- AlBaPdSi2 (space group No. 119): SevenNet-0 (machine-learned potential) lowest ω_opt(Γ) (< 0 if imaginary) -36.02 cm⁻¹
- As2LaLi3 (space group No. 164): LC-ωPBE (remark: without LO-TO splitting) ω_max(Γ) 426 cm⁻¹
- C49 TiSi2 (space group Cmcm), -1% biaxial strain in the (100) plane: r2SCAN lowest ω_opt(Γ) (< 0 if imaginary) 198.8 cm⁻¹
- CdMgPbSnTe4 (space group No. 10): r2SCAN formation enthalpy -0.52 eV per atom
- GaGeMn (space group No. 129), -1.2% (100) biaxial strain: PET-OMat-S (machine-learned potential) (remark: without LO-TO splitting) ω_max(Γ) 270 cm⁻¹
- As2BaBeSr (space group No. 36): LC-ωPBE calculated electronic band gap 5.10 eV
- ScPdAg (space group Fmm2): r2SCAN mean atomic volume 17.7 Å3/atom
- AlGaN4Sc2 (space group No. 123): WC formation enthalpy -1.55 eV per atom
- SnGe (space group P-3m1), at 2 GPa: vdW-DF3-opt1 lowest ω_opt(Γ) (< 0 if imaginary) 29.42 cm⁻¹
- lanthanum diselenide (space group No. 71), +1.5% (010) biaxial strain: r2SCAN (remark: without LO-TO splitting) ω_max(Γ) 287 cm⁻¹
- wurtzite aluminium phosphide (space group No. 186), -1.6% (0001) biaxial strain: r2SCAN calculated electronic band gap 2.32 eV; vs lab value: unstrained AlP (cubic, F-43m): band gap = 2.4 eV (298 K)
- CuSc2CrO6 (space group C2/m): HSE06 highest spin moment of any atom 1.799 μ_B
- 2H-molybdenum(IV) telluride (space group No. 194), -1.5% strain along [1-100], no Poisson relaxation: rVV10 elastic strain energy 2.180 meV per atom, uniaxial stress σ (positive in tension) -1.783 GPa
- GeSiTa (space group No. 12): PBEsol DOS within ~0.2 eV of EF 0.271 states/eV per atom, product of resistivity and electron mean free path, averaged over directions 13.41 10⁻¹⁶ Ω m²
- Pt5Rh (space group No. 12): SevenNet-0 (machine-learned potential) mean atomic volume 15.5 Å3/atom
- RhZr (space group Pm-3m): AM05 (remark: without LO-TO splitting) ω_max(Γ) 167 cm⁻¹
- FK2O2Ru (space group No. 164): PET-OMat-S (machine-learned potential) (remark: without LO-TO splitting) ω_max(Γ) 429 cm⁻¹
- I3KRb2 (space group No. 164): HSE06 formation enthalpy -1.69 eV per atom
- chalcopyrite copper indium disulfide: r2SCAN mean atomic volume 21.2 Å3/atom; vs lab value: volume = 21.22 Å³/atom (diffraction)
- Heusler Co2FeIn (space group No. 225): PBEsol+SOC DOS within ~0.2 eV of EF 0.404 states/eV per atom, highest spin moment of any atom 2.814 μ_B, largest absolute orbital contribution to an atom's magnetic moment 0.062 μ_B
- TaWMo2N4 (space group Amm2): PET-OMat-S (machine-learned potential) lowest ω_opt(Γ) (< 0 if imaginary) 130.5 cm⁻¹
- Al3GaN4 (space group No. 38): HSEsol calculated electronic band gap 4.32 eV; vs lab value: Al3GaN4 (alloy, P63mc): band gap = 5.2 eV (film, doped, 295 K, photoluminescence)
- HgSe2Te3Zn4 (space group No. 160), ε_[11-20] = +2.4%, uniaxial: Stillinger-Weber (force field) (remark: without LO-TO splitting) ω_max(Γ) 312 cm⁻¹
- ScAuO (space group P4/nmm): MS0 mean atomic volume 15.6 Å3/atom
- HfNb2S6 (space group No. 162): r2SCAN+D3(BJ) lattice parameter a 5.970 Å, c-axis lattice parameter 5.874 Å, ρ 5.098 g/cc, mean nearest-neighbour distance 2.487 Å
- CaCuO2 (space group No. 123), ε_[110] = -1.5%, uniaxial: LDA (remark: without LO-TO splitting) ω_max(Γ) 654 cm⁻¹; vs lab value: CaCuO2 (infinite-layer, P4/mmm): highest zone-centre phonon = 573 cm⁻¹ (film, 300 K, infrared reflectivity)
- MoN8Sc4W (space group No. 22): optB88-vdW electron band mass 0.39 m_e
- tungsten telluride (space group No. 160), +3% biaxial (0001) strain at constant perpendicular cell length: TASK calculated minimum direct band gap 0.930 eV
- CuGa2S4 (space group I-4): r2SCAN ρ 3.885 g/cc, mean nearest-neighbour distance 2.274 Å, lattice parameter a 5.235 Å, c-axis lattice parameter 10.33 Å, average distance from the Cu site to its 4 nearest neighbors 2.270 Å
- Al5As5InP (space group No. 25): DD-r2SCANH calculated electronic band gap 2.11 eV
- AgCuPd2Sn8 (space group No. 139): r2SCAN ρ 7.948 g/cc, mean nearest-neighbour distance 2.799 Å, lattice parameter a 6.542 Å, c-axis lattice parameter 13.02 Å, average bond length from Ag to its 8 closest atoms 2.894 Å, average bond length from Cu to its 8 closest atoms 2.784 Å
- AsCu3S4 (space group No. 215), +3% biaxial (111) strain at constant perpendicular cell length: mBEEF DOS within ~0.2 eV of EF 0.410 states/eV per atom, elastic strain energy 16.38 meV per atom, average in-plane normal stress (+ tensile, − compressive) 5.414 GPa